Computed values

[GGA-PBEsol] 15R-zinc sulfide (R3m, rhombohedral), +4.5% biaxial strain in the (0001) plane: V/N = 20.4 A^3/atom; vs measured: unstrained ZnS (15-layer polytype, R3m): volume 19.85 Å³/atom (diffraction)
[r²SCAN] copper mercury gallium sulfide CuHg2GaS4 (Aem2, orthorhombic): formation energy from the elements = -0.45 eV/atom
[rev-vdW-DF2] sodium palladium bromide Na2PdBr6 (R-3, rhombohedral): elastic stiffness constant C33 = 20.04 GPa, elastic stiffness constant C44 = 9.02 GPa, ν_H = 0.292, hole effective mass (harmonic mean over directions) = 0.815 m₀
[DFT-LDA] RbPbBi (P63mc): V/N = 39.1 A^3/atom